Calculated properties

crystal & symmetry & case & measured & theory & remark & result \\
\hline
rhombohedral rubidium bromate (RbBrO$_{3}$) & R3m, #160 & hole transport & - & HSE06 + spin-orbit coupling & - & thermopower at 600 K for a doping level of 1e+18 cm⁻³ 686 μV K⁻¹; thermopower at 600 K for a doping level of 1e+19 cm⁻³ 488 μV K⁻¹; thermopower at 600 K for a doping level of 1e+20 cm⁻³ 294 μV K⁻¹; thermopower at 600 K for a doping level of 1e+21 cm⁻³ 127 μV K⁻¹ \\
tetragonal dicobalt boride (Co$_{2}$B) & I4/mcm, #140 & - & - & r2SCAN + spin-orbit coupling & - & anisotropy energy E$_{ani}$ -0.18 meV per magnetic atom \\
tetragonal SrLa$_{4}$ON$_{4}$ & I4/m, #87 & - & - & HSE06 + spin-orbit coupling & - & intrinsic carrier concentration at 600 K 4.8e+14 cm⁻³ \\
BaCaO2 & Pnma & La on Ba's site, in the growth that favours it most & - & r2SCAN with HSE06 band edges & further charges may be stable & formation energy with the Fermi level at midgap -0.86 eV \\
tetragonal K$_{2}$BaPuF$_{8}$ & I$\bar{4}$m2, #119 & - & - & r²SCAN & - & computed band gap with SOC 1.53 eV \\
monoclinic InIrSe$_{3}$ & C2/m, #12 & - & - & r²SCAN & - & EFG V$_{zz}$ (Ir) -5.52 ×10²¹ V/m²; asymmetry parameter of the electric field gradient at Ir 0.61 \\
monoclinic Pd$_{2}$Pt$_{2}$Au$_{3}$ & C2/m, #12 & - & - & r²SCAN & - & EFG V$_{zz}$ (Pt) -6.87 ×10²¹ V/m²; asymmetry parameter of the electric field gradient at Pt 0.16 \\
tetragonal PaIrPd$_{2}$ & P4/mmm, #123 & 193Ir Mössbauer spectrum & - & r²SCAN & - & electric quadrupole splitting at the iridium nucleus -3.25 mm/s; EFG V$_{zz}$ (Ir) -21.1 ×10²¹ V/m²; asymmetry parameter of the electric field gradient at Ir 0.00 \\
orthorhombic ScGaS$_{3}$ & Pnma, #62 & hole transport & - & r2SCAN + spin-orbit coupling & - & peak thermoelectric power factor per relaxation time at 300 K 12 ×10¹⁰ W/(m K² s) \\
monoclinic calcium thiocyanate (Ca(SCN)$_{2}$) & C2/c, #15 & T = 300 K & - & r²SCAN & - & lattice thermal conductivity κ$_{L}$ of an individual 100 nm crystallite along the a axis 1.2 W m-1 K-1; κ$_{L}$ ∥ c (within one 100 nm grain) 1.7 W m-1 K-1 \\
SrAu2ZnGa2 & P-3m1 & 197Au Mössbauer spectrum & - & r²SCAN & - & electric quadrupole splitting at the gold nucleus 1.06 mm/s; EFG V$_{zz}$ (Au) 10.0 ×10²¹ V/m²; asymmetry parameter of the electric field gradient at Au 0.00 \\
TiNbAuAl & Pmmm & - & - & r²SCAN & - & EFG V$_{zz}$ (Au) -22.0 ×10²¹ V/m²; asymmetry parameter of the electric field gradient at Au 0.86; magnitude of e²qQ/h at the Au site 291 MHz; highest ν$_{NQR}$(Au) 163 MHz \\
Cu3(TeO3)2Cl2 & C2/m & - & - & r²SCAN & - & total magnon bandwidth W$_{mag}$ 209 meV \\
C7H5ClO2Os & P21/c & - & - & r2SCAN+rVV10 & - & EFG V$_{zz}$ (Os) 24.4 ×10²¹ V/m²; asymmetry parameter of the electric field gradient at Os 0.94; magnitude of e²qQ/h at the Os site 507 MHz; highest ν$_{NQR}$(Os) 289 MHz \\
rhombohedral PbMgO$_{3}$ & R3c, #161 & - & - & r²SCAN & - & square root of the c-axis mean-square displacement (MSD) of Pb at 298 K 0.064 angstrom; u$_{rms}$,⊥c(Pb, 298 K) 0.060 angstrom; square root of the c-axis mean-square displacement (MSD) of Mg at 298 K 0.076 angstrom; u$_{rms}$,⊥c(Mg, 298 K) 0.072 angstrom; square root of the c-axis mean-square displacement (MSD) of O at 298 K 0.080 angstrom; u$_{rms}$,⊥c(O, 298 K) 0.073 angstrom \\
triclinic MnPd$_{6}$Au$_{2}$ & P$\bar{1}$, #2 & - & - & r²SCAN & - & magnitude of e²qQ/h at the Au site 65.0 MHz; highest ν$_{NQR}$(Au) 33.3 MHz \\
monoclinic CeNa$_3$I$_6$ & C2 & - & - & HSE & - & computed minimum direct band gap 4.33 eV \\
rhombohedral RbZn$_{2}$(BO$_{3}$)Cl$_{2}$ & R32, #155 & T = 300 K & - & r²SCAN & - & four-phonon percentage of the total scattering rate of heat-carrying phonons 16; coherence contribution to lattice thermal conductivity in percent 13 \\
NdIrGe & Pnma & 193Ir Mössbauer spectrum & - & r²SCAN & - & electric quadrupole splitting at the iridium nucleus 3.38 mm/s; EFG V$_{zz}$ (Ir) 21.7 ×10²¹ V/m²; asymmetry parameter of the electric field gradient at Ir 0.20 \\
NdOsSi3 & I4mm & - & - & r²SCAN & - & EFG V$_{zz}$ (Os) -6.14 ×10²¹ V/m²; asymmetry parameter of the electric field gradient at Os 0.00; magnitude of e²qQ/h at the Os site 128 MHz; highest ν$_{NQR}$(Os) 63.8 MHz \\
AgMgInSe3 & Cm & - & - & r2SCAN+rVV10 & - & rms displacement of Ag along the a axis at 298 K 0.196 angstrom; RMS atomic displacement (Ag, b axis, 298 K) 0.215 angstrom; square root of the c-axis mean-square displacement (MSD) of Ag at 298 K 0.198 angstrom; rms displacement of Mg along the a axis at 298 K 0.139 angstrom; RMS atomic displacement (Mg, b axis, 298 K) 0.139 angstrom; square root of the c-axis mean-square displacement (MSD) of Mg at 298 K 0.139 angstrom \\
rhombohedral Mn$_{3}$Ni$_{4}$Zn & R$\bar{3}$m, #166 & - & - & r2SCAN + spin-orbit coupling & - & magnetic anisotropy constant K -0.12 MJ/m³; anisotropy energy E$_{ani}$ -0.010 meV per magnetic atom \\
inverse spinel iron orthotitanate & Imma, #74 & - & Fe2TiO4 (Fd-3m): volume = 11.14 Å³/atom (diffraction) & r2SCAN+U & - & mean atomic volume 11.2 Å³ per atom \\
magnesium oxide (MgO) & - & Mg-site Cu, growth conditions most conducive to defect formation & - & r2SCAN with HSE06 band edges & - & defect formation energy of the +3 charge state for E$_{F}$ at the valence band edge -1.10 eV; defect formation energy of the +2 charge state for E$_{F}$ at the valence band edge -1.48 eV; defect formation energy of the +1 charge state for E$_{F}$ at the valence band edge -1.39 eV; defect formation energy of the 0 charge state for E$_{F}$ at the valence band edge 0.59 eV \\
orthorhombic NbPtB & Cmcm, #63 & - & - & r²SCAN & - & EFG V$_{zz}$ (Pt) -10.7 ×10²¹ V/m²; asymmetry parameter of the electric field gradient at Pt 0.23 \\
hexagonal Hf$_{5}$CuPb$_{3}$ & P6$_{3}$/mcm, #193 & neutral Pb monovacancy, Pb-rich regime & - & r²SCAN & - & formation energy of the unrelaxed defect 3.40 eV \\
triclinic BaAl$_{2}$(P$_{2}$O$_{7}$)$_{2}$ & P$\bar{1}$, #2 & Al-site Ti & - & r2SCAN with HSE06 band edges & - & (1-/2-) defect level below the bottom of the conduction band 0.41 eV \\
cubic ordered Mg$_{0.75}$Hg$_{0.25}$Te & P$\bar{4}$3m, #215 & - & - & r2SCAN+rVV10 & - & mean linear CTE at 300 K 4.7 10⁻⁶/K; average linear thermal expansion coefficient between 300 and 1000 K 5.3 10⁻⁶/K; direction-averaged linear thermal expansivity at 300 K from a full quasi-harmonic calculation 4.9 10⁻⁶/K; mode-averaged Grüneisen parameter ⟨γ⟩ at T = 300 K 0.48; isochoric temperature derivative of pressure at 300 K 0.55 MPa/K; zero-point volume expansion 0.39 % of volume \\
rhombohedral PdAu$_{2}$In$_{2}$ & R$\bar{3}$m, #166 & - & - & r²SCAN & - & magnitude of e²qQ/h at the Au site 34.4 MHz; highest ν$_{NQR}$(Au) 17.2 MHz \\
Mo2Rh5Ir & Amm2 & 193Ir Mössbauer spectrum & - & r²SCAN & - & electric quadrupole splitting at the iridium nucleus -0.72 mm/s; EFG V$_{zz}$ (Ir) -4.35 ×10²¹ V/m²; asymmetry parameter of the electric field gradient at Ir 0.66 \\
Cu2ZnSnSeS3 & P1 & - & - & GW (G0W0 from r2SCAN) & - & computed E$_{gap}$ 1.02 eV \\
Sr3Fe2ZrO9 & P-3m1 & - & - & r²SCAN & - & spin-wave stiffness coefficient 166 meV Å²; exchange constant A 2.9 pJ/m \\